* CoTiO$_{3}$ (cobalt(II) titanate) (R-3): r2SCAN+rVV10 computed band gap 1.32 eV; vs experimental value: band gap 2.88 eV (powder, diffuse reflectance)
* Co2Sn3Te3 (R-3): HSE06 computed band gap 1.07 eV
* MgMnF$_{5}$ (C2/c): r2SCAN+U computed band gap 1.31 eV
* Sr$_{2}$ScGaO$_{5}$ (Ima2): TASK computed band gap 4.73 eV
* BaSrCeZrO$_{6}$ (P-1): HSE06 computed band gap 4.28 eV
* Na4NiO4 (P-1): r2SCAN+U computed band gap 1.09 eV
* Li$_{2}$MnCrO$_{4}$ (C2/c): HSE06 computed band gap 3.29 eV
* CaSnI$_{4}$ (C2/m): HSE06 computed band gap 2.99 eV
* NaAuSe$_{2}$ (P2$_{1}$/c): r²SCAN computed band gap 1.12 eV
* ScMoB4 (P6/mmm): r²SCAN computed band gap 0.00 eV
* BaTb$_{2}$O$_{4}$ (Pnma): HSE06 (remark: 4f levels left out) computed band gap 4.72 eV
* ZnHfN2 (Pna21): evGW0 computed band gap 3.89 eV